{"formula": "zinc monoxide (ZnO)", "case": "(112̄0) surface plane", "xc": "DD-RSH-CAM, as a correction to r²SCAN+rVV10", "ionisation energy (DD-RSH-CAM) [eV]": 7.99, "EA (DD-RSH-CAM) [eV]": 4.04, "measured": "electron affinity = 4.38 eV ((11-20) face); ZnO (P63mc): ionisation energy = 7.92 eV"}
{"formula": "ZnIn₂SnP₄", "sg": "#121", "xc": "r²SCAN+rVV10", "lowest antisite pair formation energy [eV]": 0.17}
{"formula": "thiospinel CuIr₂S₄", "sg": "#227", "xc": "r²SCAN", "ΔE_f [eV/atom]": -0.49}
{"formula": "NaZn₂F₅", "sg": "#63", "case": "(010) surface plane", "xc": "r²SCAN+rVV10", "E_surf [J m⁻²]": 0.59}
{"formula": "BaAl₂Ti₂O₈", "sg": "#15", "case": "(001) surface plane", "xc": "r²SCAN", "E_surf [J m⁻²]": 0.97}
{"formula": "LiC₆O₅N₂H₅", "sg": "#11", "xc": "DD-r²SCANH", "smallest vertical gap relative to the band gap E_g, both from DD-r2SCANH [eV]": 0.47}
{"formula": "TiTa₄S₁₀", "sg": "#12", "xc": "r²SCAN+rVV10", "net spin moment [Bohr magnetons per atom]": 0.00}
{"formula": "Pr₃NbO₄Cl₆", "sg": "#176", "xc": "r²SCAN+rVV10", "mean atomic volume [Å³/atom]": 19.9}
{"formula": "Rb₂HgCl₂F₂", "sg": "#139", "case": "(001) surface plane", "xc": "r²SCAN+rVV10", "electron affinity at the semilocal level [eV]": 3.77, "semilocal IP [eV]": 6.40}
{"formula": "PdAu₂Zn", "sg": "#139", "case": "(001) surface plane", "xc": "RPA, on RPBE's structures", "adsorption energy of OH in the random phase approximation [eV]": 0.12}
{"formula": "TiNi₂Rh", "sg": "#123", "case": "(111) surface plane", "xc": "r²SCAN", "E_surf [J m⁻²]": 2.43}
{"formula": "perovskite CaZrS3", "sg": "Pnma", "xc": "r²SCAN", "volumetric mass density [g/cm^3]": 3.40, "energy relative to competing phases [meV atom⁻¹]": 28, "E_coh per atom [eV/atom]": 5.35}
{"formula": "La₁₆Si₁₁Sb", "sg": "#81", "case": "(100) surface plane", "xc": "r²SCAN", "remark": "perhaps lowered by a distortion", "E_surf [J m⁻²]": 0.96}
{"formula": "Au₂TiAl", "sg": "#225", "case": "(110) surface plane", "xc": "PBEsol", "E_vac − E_F [eV]": 4.63}
{"formula": "RbSrNb₂O₆", "sg": "#123", "xc": "r²SCAN+rVV10", "calculated energy band gap [eV]": 0.00}
{"formula": "Ga₄SnO₈", "sg": "#12", "case": "interstitial copper (Cuᵢ)", "xc": "the study of a defect (r²SCAN, against HSE06's band edges)", "ΔH_f of the defect at E_F = E_VBM + E_g/2 in its most favorable growth limit [eV]": 0.19, "formation energy of interstitial Cu at mid-gap, referenced to elemental Cu [eV]": 0.19}
{"formula": "ZrV₂C", "sg": "#65", "xc": "r²SCAN+rVV10", "calculated energy band gap [eV]": 0.00}
{"formula": "Sc₄SiS₂", "sg": "#63", "case": "(023) surface plane", "xc": "r²SCAN+rVV10", "E_vac − E_F [eV]": 3.22}
{"formula": "alpha-tin difluoride", "xc": "HSE06", "calculated E_g (direct) [eV]": 3.87, "calculated E_g (with SOC) [eV]": 3.78}
{"formula": "CaV2O6", "sg": "C2/m", "case": "(20-1) surface", "xc": "r²SCAN", "E_ads(H₂O) [eV]": -0.98}
{"formula": "ZnTi₅N₆", "sg": "#12", "xc": "r²SCAN+rVV10", "net spin moment [Bohr magnetons per atom]": 0.00}
{"formula": "Zr₅N₂", "sg": "#15", "case": "(331) surface plane", "xc": "r²SCAN+rVV10", "E_vac − E_F [eV]": 3.20}
{"formula": "Heusler Co₂FeGa", "case": "(110) surface plane", "xc": "RPBE", "RPBE adsorption energy of O [eV]": -0.24, "RPBE adsorption energy of N [eV]": -0.46, "RPBE adsorption energy difference E_ads(N) − E_ads(O) [eV]": -0.217}
{"formula": "ordered ZnSe₀.₂₅S₀.₇₅", "sg": "#160", "case": "neutral selenium vacancy (VSe), Se-rich chemical potentials", "xc": "HSE06", "E_form [eV]": 3.28}